First-principles data

r2SCAN+D3(BJ) run on cadmium bismuth sulfide (CdBi2S4) (R-3m, rhombohedral), +0.75% uniaxial strain along [1-100] finished: hole mass (harmonic mean over directions) = 1.426 m_e, energy relative to the unstrained cell = 0.300 meV/atom, uniaxial stress, positive in tension = 0.579 GPa
r2SCAN+D3(BJ) run on P (Pa-3, cubic), at 6 GPa finished: density = 3.832 g/cm³, mean distance to the nearest neighbour = 2.376 Å, shortest distance from P to its first shell of neighbours = 2.376 Å, longest distance from P to its first shell of neighbours = 2.376 Å, change in volume = -61.66 % [experimental value: P (white (cubic), I-43m) at ambient pressure: density 1.83 g/cm³]
LAK run on NbCoNi2Al4 (P4/mmm) finished: density of states within about 0.2 eV of the Fermi level = 0.524 states/eV per atom, spin polarisation near the Fermi level = -19.20 %, largest spin moment on one atom = 1.720 μB
DFT (PBEsol) run on Sr2CuTeO6 (I4/m) finished: volume = 12.5 Å³ per atom [experimental value: volume 12.49 Å³/atom (diffraction)]
DFT (PBEsol) run on ordered RbSr0.5Ca0.5As0.5P0.5 (Pm, monoclinic), +3% uniaxial strain along [100] (remark: doubtful) finished: hole mass (harmonic mean over directions) = 1.072 m_e
hybrid DFT (HSE06) run on Pb2SiC (R3m, rhombohedral) finished: density of states within about 0.2 eV of the Fermi level = 0.228 states/eV per atom
DFT (PBEsol) run on FeSn4 (P4/mcc), +1.5% biaxial strain in the (001) plane finished: volume = 22.3 Å³ per atom
hybrid DFT (HSE06) run on ordered AlGaS2.5Se0.5 (C2, monoclinic) finished: calculated smallest direct gap = 2.348 eV, hole mass (harmonic mean over directions) = 0.615 m_e
MN15-L run on Se2S (P21, monoclinic), -2.4% biaxial strain in the (001) plane (remark: doubtful) finished: mean electron effective mass = 1.17 electron masses
DFT (PBEsol) run on manganese iron gallium oxide (Mn6FeGaO2) (Fm-3m, cubic) (remark: doubtful: the run may have ended in a false, metastable or unconverged electronic or spin state) finished: formation energy = -0.30 eV per atom
HSE06+D3(BJ) run on C24H12B2N4S4 (P-1, triclinic) finished: calculated smallest direct gap = 1.313 eV
HISS run on WNi2Zn3 (P4/mmm) finished: calculated band gap = 0.00 eV
SevenNet-0+D3(BJ) (machine-learned potential) run on indium aluminum phosphide (InAl2P3) (Imm2, orthorhombic), on the lattice of InAl2As3 finished: bulk modulus = 44 GPa
DFT (r2SCAN) run on manganese germanide (Mn3Ge) (Pm-3m, cubic), -1.5% uniaxial strain along [001] (remark: doubtful) finished: energy relative to the unstrained cell = 1.645 meV/atom, uniaxial stress, positive in tension = -1.992 GPa
DFT (PBEsol) run on intermetallic SrMnAl6 (P4/mmm, tetragonal) finished: net magnetic moment = 0.32 μB per atom
DFT (r2SCAN) run on intermetallic Y3CuAg2Sn3 (P-62m, hexagonal) finished: density of states within about 0.2 eV of the Fermi level = 0.572 states/eV per atom